First-principles data

Compound & Symmetry & Case & Theory & Result & experimental value \\
\hline
LaEuFe2O6 & Pmn21 & - & r2SCAN+U & volumetric mass density 6.94 g/cm^3; signed distance to the hull of all other phases (positive above) 4 meV atom⁻¹ & - \\
La2Ge2Te & I4/mmm & - & PBE & E$_{form}$ -0.91 eV/atom & - \\
orthorhombic Na$_2$CuAlP$_2$ & No. 72 & - & DD-RSH-CAM with spin-orbit coupling & calculated band gap 2.23 eV & - \\
PdSeS & P21 & gap: HSE06, wavelength: 2000, thickness: 500 & r2SCAN+rVV10 & calculated Kane energy E$_P$ of the lowest direct interband transition 0.18 eV & - \\
monoclinic Mg$_4$Ni$_3$CuSi$_4$ & No. 6 & - & a learned potential, on a structure that the potential relaxed and DFT didn't & MLIP-relaxed volume (no DFT relaxation) 13.69 A^3/atom; energy of formation ΔE$_f$ from a machine-learned interatomic potential at the geometry optimized with that potential rather than DFT -0.320 eV/atom; MLIP energy above competing phases (MLIP-relaxed structure, no DFT relaxation) 37 meV atom⁻¹ & - \\
cubic V$_6$GaSi & No. 200 & - & PBE & largest atom-resolved magnetic moment 0.12 μ_B; net magnetization 0.12 T; absolute DOS spin polarization at E$_F$ 5 %; FM stabilisation energy against the most favourable competing order 1 meV per magnetic atom & - \\
tetragonal Na$_3$MnPO & No. 129 & - & r2SCAN & V/N 16.8 A^3/atom & - \\
orthorhombic Cs$_2$HgPb & No. 63 & - & HSE06 & calculated band gap 0.70 eV & - \\
Pb2InNbO6 & R3 & - & DD-r2SCANH with spin-orbit coupling & calculated band gap 4.14 eV & - \\
tetragonal Ba$_2$FeWO$_6$ & No. 99 & transition: Néel & r2SCAN linear response & linear-response Curie–Weiss temperature Θ$_{CW}$ -325 K & - \\
alpha-quartz germanium dioxide & No. 154 & - & PBE & net spin moment 0.00 μ_B/atom & - \\
rhombohedral KSrCl$_3$ & No. 161 & - & r2SCAN+rVV10 & net spin moment 0.00 μ_B/atom & - \\
orthorhombic BaCu$_2$SnSe$_4$ (CBTSe) & No. 40 & - & r2SCAN & V/N 26.7 A^3/atom & volume = 26.37 Å³/atom (298 K, diffraction) \\
cubic Zn(CN)$_2$ (zinc cyanide) & No. 215 & - & r2SCANh & calculated smallest direct gap 7.52 eV; volumetric mass density 1.91 g/cm^3; signed distance to the hull of all other phases (positive above) 286 meV atom⁻¹ & density = 1.852 g/cm³ (C3, cubic) \\
tetragonal RbKMnCl$_5$ & No. 129 & - & PBEsol+DMFT at 600 K, paramagnetic & maximum DMFT instantaneous local moment √⟨m_z²⟩ 4.12 μ_B; largest dynamically screened local magnetic moment along a single axis in the paramagnetic phase (DMFT) 4.0 μ_B; calculated energy gap of the paramagnetic state from dynamical mean-field theory 1.2 eV & - \\
triclinic Fe$_3$V$_2$O$_8$ & No. 1 & - & r2SCAN+U & V/N 10.2 A^3/atom & - \\
cubic LaB$_{12}$ (lanthanum dodecaboride) & No. 225 & - & PBE & volumetric mass density 4.02 g/cm^3; signed distance to the hull of all other phases (positive above) 121 meV atom⁻¹; atomisation energy per atom 6.28 eV/atom; DOS at the Fermi level 0.09 per eV per atom & - \\
Na2ZnSn2S6 & C2 & - & r2SCAN+rVV10 & net spin moment 0.00 μ_B/atom & - \\
monoclinic La$_3$Os$_2$O$_{10}$ & No. 12 & - & r2SCAN & volumetric mass density 8.04 g/cm^3; signed distance to the hull of all other phases (positive above) -47 meV atom⁻¹; atomisation energy per atom 6.30 eV/atom & - \\
orthorhombic Ta$_5$Fe$_3$Ir$_2$Sb$_5$ & No. 44 & - & PBE & V/N 18.7 A^3/atom & - \\
orthorhombic Cr$_2$Se$_2$BrCl & No. 25 & - & r2SCAN+rVV10 & volumetric mass density 4.64 g/cm^3; signed distance to the hull of all other phases (positive above) 17 meV atom⁻¹; atomisation energy per atom 3.67 eV/atom & - \\
Ac2CuO4 & I4/mmm & - & r2SCAN & V/N 15.8 A^3/atom & - \\
cubic ZrV$_2$Sn & No. 225 & - & r2SCAN & calculated smallest direct gap 1.34 eV & - \\
orthorhombic Rb$_2$CrCl$_4$ (rubidium tetrachlorochromate(II)) & No. 64 & - & r2SCAN+U & V/N 29.6 A^3/atom & Rb2CrCl4 (I4/mmm): volume = 29.78 Å³/atom (diffraction) \\
Heusler ThAu$_2$In & - & - & PBEsol & E$_{form}$ -0.64 eV/atom & - \\
TlNbF6 & Fm-3m & - & r2SCAN+U & calculated band gap 4.61 eV & - \\
Li3BeMnN4 & I-4 & - & PBE & V/N 9.6 A^3/atom & - \\
BiI3-type vanadium triiodide & - & - & r2SCAN+rVV10 & volumetric mass density 5.13 g/cm^3; signed distance to the hull of all other phases (positive above) -17 meV atom⁻¹; atomisation energy per atom 3.03 eV/atom & density = 5.21 g/cm³ (rhombohedral) \\
rhombohedral CsLaS$_2$ & No. 166 & - & PBE & volumetric mass density 4.21 g/cm^3; signed distance to the hull of all other phases (positive above) -134 meV atom⁻¹; atomisation energy per atom 4.67 eV/atom & - \\
monoclinic LiH$_2$PO$_4$ (lithium dihydrogen phosphate) & No. 7 & - & r2SCAN+D4 & E$_{form}$ -1.95 eV/atom & LiH2PO4 (Pna21): formation enthalpy = -1586.6 kJ/mol, or -2.0555 eV/atom (298 K) \\
orthorhombic PdO$_2$ (palladium dioxide) & No. 58 & spin-unpolarized & r2SCAN & E$_{form}$ -0.45 eV/atom & - \\
orthorhombic La$_3$NF$_6$ & No. 44 & - & r2SCAN & V/N 15.7 A^3/atom & - \\